Within r²SCANh, Y3Fe5O12 garnet is found to have a volume of 11.8 Å³ per atom. Experiment gives it a volume of 11.84 Å³/atom (diffraction).
orthorhombic Ba1 O9 Ti4 (Pmmn) was studied in HSE06, where its calculated band gap equals 4.49 eV. In experiments on it, the band gap is 3.7 eV.
hauerite (MnS2) was studied in PBEsol, where its elastic constant C33 equals 389 GPa, its elastic constant C44 equals 82.2 GPa and its elastic constant C66 equals 82.2 GPa.
Within r²SCAN0, green phase BaY2CuO5 is found to have a volume of 13.5 Å³ per atom. Experimentally, BaY2CuO5 (Pnma) has a volume of 13.65 Å³/atom (diffraction).
Within PBE, MnV2O4 (Fd-3m) is found to have an energy of formation of -2.02 eV per atom.
Within B3LYP, FeAl2O4 spinel is found to have a volume of 9.8 Å³ per atom. In experiments on FeAl2O4 (Fd-3m), the volume is 9.69 Å³/atom (diffraction).
orthorhombic B4 O7 Pb1 (Pmn21) was studied in LDA, where its energy of formation equals -2.60 eV per atom. Experimentally, it has a formation enthalpy of -2858 kJ/mol (298 K).
rhombohedral In2 S5 Zn2 (R3m) was studied in r²SCANh, where its lattice constant a equals 3.880 Å and its lattice constant c equals 45.679 Å. In experiments on In2 S5 Zn2 (R3m), a = 3.85, c = 46.27 Å (IIIa, 300 K).
cubic SiB6 was studied in PBEsol (remark: from a calculation that gave no moduli), where its elastic constant C11 equals 418 GPa, its elastic constant C12 equals 24.8 GPa, its elastic constant C13 equals 24.8 GPa, its elastic constant C33 equals 418 GPa, its elastic constant C44 equals -12.2 GPa and its elastic constant C66 equals -12.2 GPa.
perovskite KMgF3 was studied in r²SCAN+rVV10, where its volume equals 12.4 Å³ per atom. In experiments on it, the volume is 12.70 Å³/atom (diffraction).
Within r²SCAN, triclinic Cl5 Hg7 In1 S6 (P-1) is found to have a cohesive energy of 2.17 eV per atom.
C15 ScIr2 was studied in r²SCAN+D4, where its energy of formation equals -0.81 eV per atom. When it is measured, the formation enthalpy is -198.9 kJ/mol (powder, direct synthesis calorimetry).
Within PET-MAD, harmonic, on a structure that the potential relaxed and DFT didn't, rhombohedral As3 Sn4 (R-3m) (remark: without LO-TO splitting) is found to have a top optical phonon of 166 cm⁻¹. As measured, As3 Sn4 (R3m) has a highest zone-centre phonon of 178 cm⁻¹ (single crystal, polarized Raman).
Within rev-vdW-DF2, hexagonal TiB2 is found to have an elastic constant C33 of 453 GPa, an elastic constant C44 of 263 GPa and an elastic constant C66 of 292 GPa. Experimentally, it has a C33 of 440 GPa (single crystal), a C44 of 250 GPa (hexagonal, single crystal, 298 K) and a C66 of 302.7 GPa (resonant ultrasound spectroscopy).
Within revPBE+D3, ScAlO3 perovskite (Pnma) is found to have an energy of formation of -3.27 eV per atom.
Within LAK, WTe2 (Pmn21) is found to have an energy of formation of -0.03 eV per atom. In experiments on it, the formation enthalpy is -38 kJ/mol (single crystal, 298.15 K, fluorine combustion calorimetry).